Computed values

* AlN (Fm-3m, no. 225), -0.8% equibiaxial strain in (111): r2SCAN (remark: without LO-TO splitting) ω_max(Γ) 495 cm^-1; vs expt.: AlN (F-43m): highest zone-centre phonon 646 cm⁻¹ (film, infrared spectroscopic ellipsometry)